Simulation summary

At the HSE level, Bi-site P (site 2 of 2) in BaBiO3 (barium bismuthate) (R3) (1 of 8 replaced) shows a theoretical largest gap near E_F of 2.946 eV and a theoretical energy gap between occupied and unoccupied states of 2.946 eV.

According to HSE, LaSrPSe (R3m) has a theoretical largest gap near E_F of 1.620 eV and a theoretical energy gap between occupied and unoccupied states of 1.620 eV.

At the HSE level, Ag-site Se (site 1 of 2) in Ag3PS4 (silver tetrathiophosphate) (Pmn21) (1 of 12 replaced) shows a theoretical largest gap near E_F of 1.658 eV, a theoretical energy gap between occupied and unoccupied states of 0.821 eV, a net μ_spin per cell of 1 μB and a largest atomic spin magnetic moment of 0.342 μB. Experiment gives undoped Ag3PS4 (Pmn21) an optical gap of 2.43 eV (at room temperature, by diffuse reflectance).

At the LAK level, a neutral vacant O site (site 4 of 8) in Al10MgO16 (R3m) (supercell of 27 atoms) shows a theoretical largest gap near E_F of 3.462 eV and a theoretical energy gap between occupied and unoccupied states of 3.462 eV.

According to GGA-PBEsol, Bi-site Si (site 2 of 2) in Bi2PdSrO6 (R3) (1 of 8 replaced) has a theoretical largest gap near E_F of 0.636 eV and a theoretical energy gap between occupied and unoccupied states of 0.000 eV.

According to GW (G0W0@r²SCAN), a neutral vacant Li site in Li6PO5Cl (F-43m) (supercell of 52 atoms) has a theoretical largest gap near E_F of 5.184 eV and a theoretical energy gap between occupied and unoccupied states of 3.134 eV.

At the HSE level, VMgO3 (Cmcm) (remark: doubtful) shows a theoretical largest gap near E_F of 3.869 eV.

At the r²SCAN+D4 level, K2Na2ThO4 (C2/m) shows a theoretical largest gap near E_F of 2.444 eV and a theoretical energy gap between occupied and unoccupied states of 2.444 eV.

According to GW (G0W0@r²SCAN), GaS (C2/m) has a theoretical largest gap near E_F of 3.074 eV and a theoretical energy gap between occupied and unoccupied states of 3.074 eV. In experiments on GaS (P63/mmc), the band gap is 2.4 eV (approximate).

According to PBE0, ordered GeSb2Se0.5Te3.5 (Cm) has a theoretical largest gap near E_F of 0.610 eV and a theoretical energy gap between occupied and unoccupied states of 0.610 eV.

According to AK13, Sr2PdTeO6 (C2/m) has a theoretical largest gap near E_F of 1.709 eV and a theoretical energy gap between occupied and unoccupied states of 1.709 eV.

At the N12-SX level, ScInN2 (P3m1) shows a theoretical largest gap near E_F of 2.312 eV and a theoretical energy gap between occupied and unoccupied states of 2.312 eV.

At the r²SCAN+rVV10 level, a neutral Rh vacancy in Li2RhO2F (P-3m1) (54-atom cell) shows a theoretical largest gap near E_F of 1.538 eV and a theoretical energy gap between occupied and unoccupied states of 0.523 eV.

At the HSE level, GeS2 (I-42d) shows a theoretical largest gap near E_F of 3.724 eV and a theoretical energy gap between occupied and unoccupied states of 3.724 eV. As measured, GeS2 (phase not stated) has a band gap of 3.4 eV.

According to GGA-PBEsol, a neutral vacant Sr site in LaSr2SbO6 (P21/c) (supercell of 40 atoms) has a theoretical largest gap near E_F of 3.855 eV and a theoretical energy gap between occupied and unoccupied states of 0.000 eV.

At the rVV10 level, SnS2 (tin(IV) sulfide) (R-3m) shows a theoretical largest gap near E_F of 0.975 eV and a theoretical energy gap between occupied and unoccupied states of 0.975 eV. Experimentally, SnS2 (P-3m1) has a band gap of 2.1 eV (n-type).

At the HSE level, a neutral O interstitial in Ba3CaTe4 (Cmmm) (32-atom cell) shows a theoretical largest gap near E_F of 2.289 eV and a theoretical energy gap between occupied and unoccupied states of 2.289 eV.

At the HSE12 level, a neutral vacant Cl site in Li2TeCl6 (P-31m) (supercell of 27 atoms) (remark: doubtful) shows a theoretical largest gap near E_F of 1.945 eV.

According to HISS, La-site Ti in BiLaRb2S4 (P2/m) (1 of 4 replaced) (remark: doubtful) has a theoretical largest gap near E_F of 2.772 eV.

At the HSE06+D3(BJ) level, Se-site Br (site 2 of 3) in SnHfSSe3 (P1) (1 of 18 replaced) shows a theoretical largest gap near E_F of 0.755 eV and a theoretical energy gap between occupied and unoccupied states of 0.000 eV.

At the r²SCAN+D3(BJ) level, Pt-site Ga in Li2PtH6 (lithium hexahydridoplatinate(IV)) (Fm-3m) (1 of 8 replaced) shows a theoretical largest gap near E_F of 1.240 eV and a theoretical energy gap between occupied and unoccupied states of 0.000 eV.

At the HSE level, cubic potassium cesium antimonide shows a theoretical largest gap near E_F of 1.571 eV and a theoretical energy gap between occupied and unoccupied states of 1.571 eV. In the lab, it shows a band gap of 1.0 eV.

At the PBE0-1/3 level, chalcopyrite copper indium diselenide (I-42d) shows a theoretical largest gap near E_F of 2.237 eV and a theoretical energy gap between occupied and unoccupied states of 2.237 eV. When it is measured, the band gap is 1.03 eV.

At the HSE level, In2AcRbBr6 (R3) shows a theoretical largest gap near E_F of 3.966 eV and a theoretical energy gap between occupied and unoccupied states of 3.966 eV.